Computed values

Formula  Space group  System  experimental value  Functional  Remark  Result
CuZn2InSe4  I-42m  at 0.5 GPa  -  GGA-PBE  -  lattice constant a 5.785 Å; lattice constant c 11.60 Å; density 5.349 g/cm³; mean distance to the nearest neighbour 2.468 Å; shortest distance from Se to its first shell of neighbours 2.428 Å; longest distance from Se to its first shell of neighbours 2.631 Å
ordered InP₀.₂₅As₀.₇₅  I-42m, tetragonal  -  -  mBJ  -  theoretical band gap 0.59 eV
AlGa5P6  Cm  -  -  AM05  doubtful: it includes the strain energy of another functional's geometry  energy of formation -0.43 eV/atom
Ge₂SiN₄  Imma, orthorhombic  (001)-plane biaxial strain: -2%  -  SevenNet-0+D3(BJ) (machine-learned potential)  -  energy relative to the unstrained cell 8.794 meV/atom; mean in-plane stress, positive in tension -7.697 GPa
ordered In₀.₇₅Ga₀.₂₅AlO₃  R3, rhombohedral  -  -  GGA-PBEsol  -  hole mass (harmonic mean over directions) 2.593 m_e
ordered Hf₀.₇₅Ti₀.₂₅N  Pm-3m, cubic  -  -  r²SCAN  -  Poisson's ratio (Hill average) 0.242; longitudinal speed of sound in a polycrystal 6.644 km/s; transverse speed of sound in a polycrystal 3.876 km/s; elastic Debye temperature 574.0 K
L11 NiCu  -  (0001)-plane biaxial strain: -2%  -  EAM (force field)  -  energy relative to the unstrained cell 10.54 meV/atom; mean in-plane stress, positive in tension -7.862 GPa
Ge₃N₂O₃  Cmc2₁, orthorhombic  -  -  MACE-MPA-0 (machine-learned potential)  -  bulk modulus 145 GPa
MnCuZnAl  P4mm, tetragonal  -  -  GGA-PBE  -  volume 13.2 Å³/atom
Mo4MnFeB4  P4/m  +1% biaxial strain in the (001) plane  -  GGA-PBEsol  -  density of states within about 0.2 eV of the Fermi level 0.482 states/eV per atom; spin polarisation near the Fermi level -16.22 %; largest spin moment on one atom 1.865 μB; energy relative to the unstrained cell 3.183 meV/atom; mean in-plane stress, positive in tension 5.002 GPa
AlB₂N₃  Cmc2₁, orthorhombic  at p = 8 GPa  -  GGA-PBE  -  volume 7.1 Å³/atom
Ti₂Si₃C₅  R3m, rhombohedral  (0001)-plane biaxial strain: +3%, cell clamped out of plane  -  GGA-PBE  doubtful  hole mass (harmonic mean over directions) 1.732 m_e
ordered Mg₀.₄Cd₀.₆O  Imm2, orthorhombic  -  -  GGA-PBEsol  -  hole mass (harmonic mean over directions) 1.500 m_e
ordered Si₀.₇₅Ge₀.₂₅O₂  Pmmm, orthorhombic  -  -  r²SCAN  -  energy of formation -2.63 eV/atom
delta′-Ti2N  I41/amd  -1% biaxial strain in the (001) plane  -  GGA-PBEsol  -  strain normal to the (001) plane 0.577 %
BaSnO3  Imma  -1.6% uniaxial strain along [001]  unstrained BaSnO3 (Pm-3m): volume = 13.87 Å³/atom (diffraction)  PET-MAD-S 1.6+D3(BJ) (machine-learned potential)  -  volume 13.8 Å³/atom